RhSbS (P213): calculated and measured properties

### Lattice constant a
| source | value | notes |
|---|---|---|
| HSE06 hybrid DFT | 6.018 Å | calculated |
| r2SCAN meta-GGA | 6.066 Å | calculated |
| lab | 6.027 Å | pyrite type, 298 K, ordered |
| lab | 6.028 Å | X-ray diffraction |

### Density
| source | value | notes |
|---|---|---|
| HSE06+D3 | 8.1 g/cm³ | calculated |
| r2SCAN+rVV10 | 7.71 g/cm³ | calculated |
| r2SCAN+D4 | 7.72 g/cm³ | calculated |
| r2SCAN meta-GGA | 7.63 g/cm³ | calculated |
| HSE06 hybrid DFT | 7.815 g/cm³ | calculated |
| lab | 7.79 g/cm³ | pyrite type, 298 K, ordered, X-ray density |